{"compound": "Hf2Ti2VN5", "space_group": "R3m", "method": "DFT (PBE)", "theoretical density [g/cm³]": 9.260, "mean nearest-neighbour distance [angstrom]": 2.163, "lattice parameter a [angstrom]": 3.087, "cell length c [angstrom]": 37.39, "avg. NN distance at the V site (6 neighbors) [angstrom]": 2.127}
{"compound": "Ge₄SSe₂Te", "space_group": "Pm", "system": "[100] axis strained uniaxially by +3.6%", "method": "rev-vdW-DF2", "maximum first-shell bond length around germanium [angstrom]": 2.619, "average lateral strain [%]": -1.063}
{"compound": "Al₂PAs", "space_group": "Pmn2₁", "method": "DFT (PBEsol)", "polycrystalline P-wave velocity [km/s]": 6.606, "transverse acoustic velocity vT in polycrystalline form [km/s]": 3.651, "θD from elastic constants [K]": 434.6}
{"compound": "germanium nitride (Ge₃N₄)", "space_group": "P31c", "system": "ε_biax = +4.5% in the (0001) plane", "method": "DFT-LDA", "mean in-plane stress σ∥ (positive = tensile) [GPa]": 15.42}
{"compound": "TaCu₃Se₃S", "space_group": "R3m", "system": "+1.5% biaxial (112̄0) strain at constant perpendicular cell length", "method": "DFT (PBEsol)", "mean nearest-neighbour distance [angstrom]": 2.360, "minimum first-shell distance around S [angstrom]": 2.310, "maximum first-shell bond length around sulfur [angstrom]": 2.318}
{"compound": "OsTl₂Br₆", "space_group": "Fm3̄m", "system": "lattice parameters set to K₂OsBr₆ values", "method": "HSEsol", "net spin moment [μB per atom]": 0.22}
{"compound": "alpha-PbO", "space_group": "P4/nmm", "experimental value": "volume 19.88 Å³/atom (300 K, diffraction)", "method": "vdW-DF2", "mean atomic volume [Å^3/atom]": 24.2}
{"compound": "Zr₂O₃S", "space_group": "Pmm2", "system": "+2% biaxial (001) strain at constant perpendicular cell length", "method": "DFT (PBE)", "remark": "doubtful", "hole effective mass mh* harmonically averaged over directions [m0]": 1.312}
{"compound": "MnCoNi6", "space_group": "P4/mmm", "method": "DFT (PBE)", "theoretical density [g/cm³]": 8.643, "mean nearest-neighbour distance [angstrom]": 2.482, "lattice parameter a [angstrom]": 5.014, "cell length c [angstrom]": 3.561, "avg. NN distance at the Co site (12 neighbors) [angstrom]": 2.496}
{"compound": "VMnCa₂O₆", "space_group": "P4/mmm", "method": "DFT (PBE)", "density of electronic states g(E) within roughly 0.2 eV on either side of the Fermi level [states/eV per atom]": 0.213, "spin polarization around the Fermi energy [%]": -30.26, "max. atomic spin moment ms [μ_B]": 2.702}
{"compound": "ZrHf₃CN₃", "space_group": "Amm2", "method": "DFT (PBEsol)", "density of electronic states g(E) within roughly 0.2 eV on either side of the Fermi level [states/eV per atom]": 0.280}
{"compound": "HgMgS₂", "space_group": "R3m", "system": "ε_biax = +1.5% in the (0001) plane", "method": "DFT (r2SCAN)", "out-of-plane strain ε⊥ for the (0001) orientation [%]": -1.313}
{"compound": "Ga₂TeS", "space_group": "R3̄m", "system": "ε_biax = +0.5% in the (101̄0) plane", "method": "DFT-LDA", "mean atomic volume [Å^3/atom]": 20.9}
{"compound": "Pb2ZrSnO6", "space_group": "R3m", "method": "DFT (PBEsol)", "mean atomic volume [Å^3/atom]": 14.2}
{"compound": "CoPdPt₂Si₄", "space_group": "Pm", "method": "revTPSS", "density of electronic states g(E) within roughly 0.2 eV on either side of the Fermi level [states/eV per atom]": 0.272}
{"compound": "Al₈Mo₃", "space_group": "C2/m", "system": "[010] axis strained uniaxially by -3%", "method": "DFT-LDA", "density of electronic states g(E) within roughly 0.4 eV on either side of the Fermi level [states/eV per atom]": 0.244}
{"compound": "nitratine (sodium nitrate)", "system": "under an applied pressure of 8 GPa", "method": "PBEsol+D3(BJ)", "computed E_gap [eV]": 3.17}
{"compound": "B₂NAs", "space_group": "P6̄m2", "method": "PET-OMat-S (machine-learned potential)", "remark": "doubtful: it includes the strain energy of another functional's geometry", "formation energy [eV/atom]": 0.70}
{"compound": "Sr3HfTi2O9", "space_group": "P-3m1", "method": "DFT (r2SCAN)", "formation energy [eV/atom]": -3.57}
{"compound": "BaCo2Bi2O8", "space_group": "R-3", "method": "PBE+U", "lattice parameter a [angstrom]": 5.334, "cell length c [angstrom]": 25.07}
{"compound": "GaBN2", "space_group": "R3m", "system": "at 5 GPa", "method": "MS2", "me* [m0]": 0.44}
{"compound": "HgCdSeTe", "space_group": "P3m1", "method": "Stillinger-Weber (force field)", "bulk elastic modulus [GPa]": 47}
{"compound": "zinc tungstate (ZnWO₄)", "space_group": "F4̄3m", "method": "DFT (PBEsol)", "Hill shear modulus [GPa]": 10.82, "Young's modulus E in the Hill approximation [GPa]": 30.81, "elastic modulus C11 [GPa]": 75.33, "elastic modulus C12 [GPa]": 63.08, "elastic modulus C44 [GPa]": 15.84}
{"compound": "LFP (LiFePO₄)", "space_group": "I4̄", "experimental value": "LiFePO4 (olivine, Pnma): ordered moment 3.8 μB (for Fe, neutron diffraction)", "method": "LDA+U", "max. atomic spin moment ms [μ_B]": 3.542}